{"formula": "monticellite (CaMgSiO4)", "sg": "#62", "xc": "r²SCAN", "lattice thermal conductivity along a at 300 K by the Boltzmann equation in r2SCAN [W/(m K)]": 5.08, "lattice thermal conductivity along b at 300 K by the Boltzmann equation in r2SCAN [W/(m K)]": 7.71, "lattice thermal conductivity along c at 300 K by the Boltzmann equation in r2SCAN [W/(m K)]": 7.65, "free path beyond which half of the heat is carried at 300 K by the Boltzmann equation in r2SCAN [nm]": 25.9, "mean lattice thermal conductivity with one isotope of each element at 300 K by the Boltzmann equation in r2SCAN [W/(m K)]": 6.92, "share of the heat-carrying phonons' scattering that is by four-phonon collisions at 300 K by the Boltzmann equation in r2SCAN [%]": 5.1, "observed": "thermal conductivity 3.18 W/(m K) (monticellite, 298 K), thermal conductivity 3.31 W/(m K) (polycrystal, 98.3% dense, 308 K, steady state on a machined disk)"}